wurtzite-derived MgGeN2, Ge_i^{0} defect, 32-atom host supercell, chemical potentials taken from the elemental phases
functional: DFT-LDA
remark: doubtful: it includes the strain energy of another functional's geometry
defect formation enthalpy ΔH_f: 6.9 eV

H2CrO2 (Cmc2_1), isolated sheet, 2-layer slab
functional: r2SCAN meta-GGA
remark: not the ground state
conduction band minimum below the vacuum level: 1.6 eV

ordered In0.2Ga0.4Al0.4Sb0.8As0.2 (Cm)
functional: DFT-LDA
ΔE_f: -0.2 eV/atom

Al3Se2S, sheet
functional: DFT (PBE)
ΔE_f: -0.8 eV/atom

L12 Fe3Ga (Pm-3m)
functional: DFT (PBEsol)
N(E) within ~0.2 eV of E_F: 0.517 states/eV per atom
mean magnitude of the group velocity on the Fermi surface: 2.614 10⁵ m/s
DOS spin polarization near E_F: -10.69 %
largest atomic spin magnetic moment: 2.303 μ_B
experiment: Fe3Ga (Fm-3m): ordered moment = 1.7 μB (for Fe)

HfSn3S8 (P-3m1), isolated sheet, 2-layer slab
functional: HSE06@PBE
computed E_gap: 1.8 eV

scheelite-type CaSeO4
functional: r2SCAN meta-GGA
unit-cell parameter a: 5.055 Å
c lattice constant: 11.63 Å
experiment: a = 5.048, c = 11.664 Å (synchrotron X-ray powder diffraction)

SbSBr (Pnma), S_Br^{0} defect, 24-atom host supercell, chemical potentials taken from the elemental phases
functional: PET-OMat-S+D3(BJ) (machine-learned potential)
defect formation enthalpy ΔH_f: 1.5 eV

HfCoNiSi2 (C2/m)
functional: TPSS
computed E_gap: 0.0 eV

Ni3Sn2Bi2 (C2/m), (0 0 1)-oriented surface, 5.2 Å slab
functional: r2SCAN meta-GGA
surface energy per unit area: 0.2 J/m^2

cubic BaCl2 (Fm-3m)
functional: r2SCAN meta-GGA
computed direct gap E_g,dir: 6.096 eV

Ge5Si (Imm2), (010) surface, 18.2 Å film, hydrogen-capped
functional: WC
conduction band minimum below the vacuum level: 3.8 eV

MgCd2O3 (P3m1), (11-20)-oriented surface, 3.4 Å slab
functional: RPBE
ionization potential (IP): 5.5 eV

As4P (Cm), v_As^{0} defect (site 4 of 8), P-rich environment, 30 atoms per supercell
functional: PBE+D3(BJ)
defect formation enthalpy ΔH_f: 1.8 eV

Ir4Pt2NiPdSi8 (Cm)
functional: PET-OMat-S (machine-learned potential)
G_H: 81.66 GPa
Young's modulus E in the Hill approximation: 213.9 GPa
maximum phonon frequency at Γ (simulation cell): 434.2 1/cm
enthalpy of mixing ΔH_mix from the Pm end members Ir2PtPdSi4 and Ir2PtNiSi4: -0.196 meV atom⁻¹
polycrystalline Poisson's ratio ν (Hill average): 0.310
aggregate compressional wave velocity V_P: 5.176 km s⁻¹

ordered In0.5Al0.5Sb (R3m), Cd_In defect, 1/7 substitution
functional: DFT (PBE)
unit-cell parameter a: 4.526 Å
c lattice constant: 22.33 Å
mean distance between the dopant and its 4 nearest neighbours: 2.802 Å
volume change per atom: -0.415 %